DFT results

Ag$_{2}$Pt$_{5}$Pd (space group Immm, No. 71) by DFT-r2SCAN => lowest Γ-point phonon frequency excluding acoustic modes (imaginary reported as negative) 76.36 1/cm
Al$_{3}$GaAsSb$_{3}$ (space group P3m1, No. 156), uniaxial [0001] strain of +2.4%, laterally clamped by r2SCAN+SOC => ΔE vs. the undeformed cell 6.117 meV/atom, axial stress under uniaxial loading (tensile positive) 2.877 GPa
NaAcPb2Se4 (space group I4/mmm) by r2SCAN+SOC => ΔH$_{f}$ -1.30 eV atom⁻¹
AuPd (space group P$\bar{3}$m1, No. 164) by PET-OMAD-S (machine-learned potential) => average volume per atom 15.8 A^3/atom
La$_{3}$P$_{2}$O (space group Immm, No. 71) by MACE-MPA-0 (machine-learned potential) => lowest Γ-point phonon frequency excluding acoustic modes (imaginary reported as negative) -58.81 1/cm
LaZnAs (space group P3m1) by HISS+SOC => DOS within ~0.2 eV of E$_{F}$ 0.050 states/eV per atom
NbHfC$_{2}$ (space group R3m, No. 160), constrained to the TiNbC$_{2}$ lattice by DFT-HSE06 => lowest Γ-point phonon frequency excluding acoustic modes (imaginary reported as negative) 168.3 1/cm
tetragonal TiSrO$_{3}$, [110]–[001] shear strain: +2.4% by DD-RSH-CAM => computed band gap 4.39 eV [measured: unstrained TiSrO3 (perovskite, I4/mcm): band gap 3.26 eV (single crystal, 3 K, optical absorption)]
TlLa$_{2}$MgN (space group P4/mmm, No. 123) by DFT-PBEsol => lowest Γ-point phonon frequency excluding acoustic modes (imaginary reported as negative) 53.50 1/cm
W$_{2}$TiZrN$_{2}$ (space group Amm2, No. 38) by DFT-HSE06 => ΔH$_{f}$ -0.65 eV atom⁻¹
TaCo2Sb2 (space group P-3m1) by optB86b-vdW => computed band gap 0.00 eV
Sn$_{3}$PtBa (space group I4mm, No. 107) by OFR2 => average volume per atom 26.5 A^3/atom
P2Se (space group P21/m), +1.5% biaxial strain in the (001) plane by PET-MAD-S 1.6+D3(BJ) (machine-learned potential) => ΔE vs. the undeformed cell 3.222 meV/atom, ⟨σ$_{∥}$⟩ (tension positive) 1.602 GPa
Al$_{2}$BaS$_{2}$Se$_{2}$ (space group Cccm, No. 66) by DFT-r2SCAN => orientationally averaged effective hole mass (harmonic average) 0.760 m_0
LuYO$_{3}$ (space group Pnma, No. 62), (001)-plane biaxial strain: +4.5% by WC => computed smallest valence-to-conduction band gap at the same k-point 3.830 eV
Pt$_{2}$Ga$_{3}$ (space group P$\bar{3}$m1, No. 164) by rSCAN => DOS within ~0.2 eV of E$_{F}$ 0.231 states/eV per atom
W$_{2}$NbZrC$_{2}$ (space group Pm, No. 6) by PBEsol+DMFT => largest persistent d-electron local moment in the paramagnet 0.000 Bohr magnetons, max. d-shell μ$_{inst}$ 1.682 Bohr magnetons, quasi-particle mass in units of the bare band mass 1.020
CuZnCaGe$_{2}$ (space group I$\bar{4}$m2, No. 119) by DFT-r2SCAN => ρ × λ parallel to the c axis 24.55 10⁻¹⁶ Ω m²
AgPdRhTi (space group Pmmm, No. 47), constrained to the ZrRhPdAg lattice by PET-MAD-S 1.6 (machine-learned potential) (remark: without LO-TO splitting) => highest optical phonon frequency at Γ 196 1/cm
Sr3Lu4O9 (space group R3) by DFT-HSE06 => average volume per atom 15.4 A^3/atom
MoTa$_{3}$Si$_{2}$ (space group Cmmm, No. 65) by PET-OMAD-S (machine-learned potential) => lowest Γ-point phonon frequency excluding acoustic modes (imaginary reported as negative) 91.05 1/cm
As$_{2}$O$_{2}$Te (space group I4/mmm, No. 139) by DFT-HSE06 => average volume per atom 15.5 A^3/atom
ZrInNaF$_{6}$ (space group P312, No. 149) by HISS => bulk modulus K 20 GPa
Mo$_{5}$Ta$_{3}$ (space group P4/mmm, No. 123) by DFT-HSE06 (remark: doubtful: the k-mesh, or the interpolation on it, may be too coarse) => DOS within ~0.2 eV of E$_{F}$ 0.415 states/eV per atom
Ge$_{3}$C (space group P3m1, No. 156) by DFT (LDA) (remark: without LO-TO splitting) => highest optical phonon frequency at Γ 618 1/cm
Zn$_{5}$Se$_{4}$Te (space group I$\bar{4}$m2, No. 119), (100)-plane biaxial strain: -1% by DFT-HSE06 (remark: without LO-TO splitting) => highest optical phonon frequency at Γ 238 1/cm
TlRuBa$_{2}$O$_{6}$ (space group Fm$\bar{3}$m, No. 225), constrained to the Ba$_{2}$RuAlO$_{6}$ lattice by DFT (LDA) => magnetization M 0.27 Bohr magnetons per atom
NbGaO$_{4}$ (space group C2/m, No. 12), +1.5% biaxial strain in (001), no Poisson relaxation by DFT-r2SCAN => ΔE vs. the undeformed cell 7.445 meV/atom, ⟨σ$_{∥}$⟩ (tension positive) 6.152 GPa
Cd2SSe (space group I-42d) by PET-MAD-S 1.6 (machine-learned potential) => average volume per atom 27.0 A^3/atom
ZnMgSc$_{2}$ (space group P4/mmm, No. 123) by DFT-r2SCAN => phonon-induced electrical resistivity parallel to the basal plane at 300 K 43.69 micro-ohm cm, ρ$_{c}$ (phonon-limited, 300 K) 37.36 micro-ohm cm, EPC constant λ 0.314, electron mean free path at 300 K 4.497 nm
tetragonal BaTiN2 (space group I-42d) by SevenNet-0+D3(BJ) (machine-learned potential) (remark: without LO-TO splitting) => highest optical phonon frequency at Γ 815 1/cm
L10 CoPt (space group P4/mmm) by LDA+SOC => DOS within ~0.2 eV of E$_{F}$ 1.252 states/eV per atom, highest spin magnetic moment among all atomic sites 1.729 Bohr magnetons, maximum on-site orbital magnetic moment (absolute value) 0.088 Bohr magnetons [measured: ordered moment 1.7 μB (for Co, on a powder)]